Calculated properties

PBE run on CoNi3Si4 (Pm, #6), uniaxially strained by +3% along [010], zero transverse strain finished: mean distance to the closest neighbouring atom = 2.294 Å, distance from cobalt to the closest atom in its first coordination shell = 2.278 Å, d_max from Co to its first coordination shell = 2.381 Å
PBEsol run on inverse Heusler Mn2CoAl (F-43m), +1.6% biaxial strain in the (001) plane (remark: doubtful) finished: density = 7.101 g/cm3, mean distance to the closest neighbouring atom = 2.459 Å, distance from manganese to the closest atom in its first coordination shell = 2.459 Å, d_max from Mn to its first coordination shell = 2.459 Å, strain perpendicular to the (001) plane = -1.405 %
r2SCAN run on TiVO4 (P21/c, #14), under biaxial strain of +0.5% in the (001) plane finished: maximum local spin moment = 0.985 μB
PBE run on Sn3Ge8Si3 (Cm), +1.5% uniaxial strain along [001] finished: volume per atom = 25.6 A^3/atom
PBEsol run on Co2Cu (P-3m1, #164) finished: magnetic moment = 1.06 μB per atom
RPBE run on CdZnO2 (R-3m) finished: volume per atom = 12.1 A^3/atom
LAK run on LaLuAl2O6 (P4/mmm, #123) (remark: doubtful: it includes the strain energy of another functional's geometry) finished: formation energy = -3.54 eV atom⁻¹
r2SCAN run on SrZnF4 (Cmc21, #36) (remark: doubtful) finished: hole effective mass mh* harmonically averaged over directions = 2.292 m₀
PBE+D3(BJ) run on Bi2Sb2S3Te3 (Cm), +2% biaxial strain in the (010) plane finished: d_max from Sb to its first coordination shell = 2.790 Å, strain perpendicular to the (010) plane = -1.104 %
PET-OMat-S (machine-learned potential) run on Sc5In2N7 (R-3m, #166), +2.25% biaxial strain parallel to (0001), zero out-of-plane strain finished: strain energy per atom = 16.81 meV per atom, average in-plane stress (σxx + σyy)/2 (tensile > 0) = 9.599 GPa
r2SCAN+D3(BJ) run on indium monotelluride (C2/m, #12), under biaxial strain of +0.75% in the (001) plane finished: calculated Eg^dir = 0.453 eV [experimental value: unstrained InTe (tetragonal TlSe-type, I4/mcm): band gap 0.4 eV (77 K, scanning tunnelling spectroscopy)]
PBEsol run on CsAuBr2Cl (Cm, #8), under biaxial strain of -2% in the (100) plane finished: cell parameter a = 10.76 Å, lattice parameter b = 10.52 Å, lattice constant c = 7.545 Å, density = 5.586 g/cm3, mean distance to the closest neighbouring atom = 2.674 Å, distance from cesium to the closest atom in its first coordination shell = 3.685 Å
vdW-DF run on W2CoPtP2 (Pmn21), -1% biaxial strain in the (001) plane finished: electronic DOS in a window of about ±0.4 eV centered on the Fermi energy = 0.622 states/eV per atom
AM05 run on TaWMoRu (F-43m, #216) finished: volume per atom = 15.4 A^3/atom
PET-OMAD-S (machine-learned potential) run on Ga2AlSbAs2 (P3m1, #156) finished: volume per atom = 24.7 A^3/atom
PBE run on Ga3BSb4 (P3m1, #156) (remark: doubtful: it includes the strain energy of another functional's geometry) finished: formation energy = 0.11 eV atom⁻¹